Calculated properties

r²SCAN run on Be2MgSe3 (Cc) finished: lattice parameter a = 6.624 angstrom, lattice parameter b = 11.59 angstrom, lattice parameter c = 6.564 angstrom, theoretical density = 3.880 g/cm³, mean nearest-neighbour (NN) spacing = 2.287 angstrom, interaxial angle β in the conventional cell = 108.4 deg
GGA-PBEsol run on alpha-quartz O2Si finished: bulk modulus B0 = 29 GPa [experiment: bulk modulus 37 GPa (α-quartz)]
GGA-PBEsol run on CsRbLi2I4 (Imm2), -1% biaxial strain in the (100) plane finished: strain-induced change in total energy = 0.572 meV/atom, average of the two in-plane principal stresses (tension taken as positive) = -0.233 GPa
PET-MAD-S 1.6 (machine-learned potential) run on Ca2PbSe2SrTe2 (P2/m) finished: cell volume per atom = 31.4 Å³/atom
r²SCAN run on Ga5P4Sb (R3m), at 4.5 gigapascals (remark: without LO-TO splitting) finished: top zone-centre optical mode = 403 1/cm
r²SCAN run on Mg2Cd3Te5 (R-3m) finished: calculated energy band gap = 0.00 eV [experiment: Cd0.6Mg0.4Te (alloy, F-43m): band gap 2.35 eV (film, 5 K)]
GGA-PBEsol run on AgAlCd2Te4 (I-42m), +3% equibiaxial strain in (001), other strain components zero (remark: without LO-TO splitting) finished: top zone-centre optical mode = 276 1/cm
PET-OMAD-S (machine-learned potential) run on AsGaHK (P3m1) finished: bulk modulus B0 = 33 GPa
HSE run on F2SeTeY2 (C2/m), +0.5% (010) biaxial strain finished: calculated energy band gap = 1.57 eV
r2SCAN+SOC run on GaAl5N3As3 (P3m1) finished: calculated energy band gap = 0.00 eV
HSE run on BiCdPSi (I212121), +2.4% strain along the [010] axis, no transverse cell relaxation finished: calculated energy band gap = 0.19 eV
r2SCAN+rVV10 run on Ir2SSe5Zr (Cm), at 3 gigapascals finished: cell volume per atom = 20.1 Å³/atom